Computed values

the Ni-Ag-In compound Ni2AgIn4 [R-3m, No. 166] was studied in PBEsol, where its elastic stiffness c33 equals 126.6 GPa, its elastic stiffness c44 equals 39.96 GPa, its Poisson's ratio from the Hill-averaged bulk and shear moduli equals 0.353, its longitudinal sound velocity vl (polycrystalline) equals 3.848 km s⁻¹, its shear sound speed (polycrystalline) equals 1.831 km s⁻¹ and its ΘD (elastic) equals 228.0 K.

Within r2SCAN, Cd2 Ge1 O4 [I-42d, No. 122] is found to have an elastic stiffness c33 of 109.2 GPa, an elastic stiffness c44 of 35.09 GPa, a Poisson's ratio from the Hill-averaged bulk and shear moduli of 0.406, a longitudinal sound velocity vl (polycrystalline) of 4.237 km s⁻¹, a shear sound speed (polycrystalline) of 1.689 km s⁻¹ and a ΘD (elastic) of 233.7 K.

Within PBEsol, Cs2 Ni1 O6 Te1 [P-3m1, No. 164] (constrained to the Cs2PdTeO6 lattice) is found to have an elastic stiffness c33 of 195.1 GPa, an elastic stiffness c44 of 10.76 GPa, a Poisson's ratio from the Hill-averaged bulk and shear moduli of 0.248, a longitudinal sound velocity vl (polycrystalline) of 3.341 km s⁻¹, a shear sound speed (polycrystalline) of 1.935 km s⁻¹ and a ΘD (elastic) of 239.9 K.

the Mo-Pd compound MoPd7 [P-6m2, No. 187] was studied in PBEsol, where its elastic stiffness c33 equals 373.5 GPa, its elastic stiffness c44 equals 52.99 GPa, its Poisson's ratio from the Hill-averaged bulk and shear moduli equals 0.355, its longitudinal sound velocity vl (polycrystalline) equals 5.145 km s⁻¹, its shear sound speed (polycrystalline) equals 2.439 km s⁻¹ and its ΘD (elastic) equals 334.6 K.

Within WC, calcium bismuth oxide (CaBi2O6) [P-31m, No. 162] is found to have an elastic stiffness c33 of 78.70 GPa, an elastic stiffness c44 of 39.83 GPa, a Poisson's ratio from the Hill-averaged bulk and shear moduli of 0.293, a longitudinal sound velocity vl (polycrystalline) of 4.413 km s⁻¹, a shear sound speed (polycrystalline) of 2.389 km s⁻¹ and a ΘD (elastic) of 321.7 K.

chalcopyrite AgInTe2 was studied in r2SCAN, where its elastic stiffness c33 equals 53.01 GPa, its elastic stiffness c44 equals 20.09 GPa, its Poisson's ratio from the Hill-averaged bulk and shear moduli equals 0.346, its longitudinal sound velocity vl (polycrystalline) equals 3.230 km s⁻¹, its shear sound speed (polycrystalline) equals 1.566 km s⁻¹ and its ΘD (elastic) equals 161.6 K. When it is measured, the longitudinal speed of sound is 3.159 km/s (diamond-like, ceramic, ultrasonic resonance interference), the transverse speed of sound is 1.504 km/s (polycrystal, 295 K, ultrasonic pulse-echo) and the Debye temperature is 156 K (chalcopyrite, calorimetric, 0 K value, low-temperature specific heat).

the W-Cu compound WCu4 [I4/m, No. 87] was studied in r2SCAN, where its elastic stiffness c33 equals 270.8 GPa, its elastic stiffness c44 equals 68.16 GPa, its Poisson's ratio from the Hill-averaged bulk and shear moduli equals 0.414, its longitudinal sound velocity vl (polycrystalline) equals 4.563 km s⁻¹, its shear sound speed (polycrystalline) equals 1.750 km s⁻¹ and its ΘD (elastic) equals 255.3 K.

Within r2SCAN, scandium palladium germanide (ScPd6Ge2) [P-62m, No. 189] (constrained to the ScPd6Sn2 lattice) is found to have an elastic stiffness c33 of 100.9 GPa, an elastic stiffness c44 of 32.91 GPa and a Poisson's ratio from the Hill-averaged bulk and shear moduli of 0.415.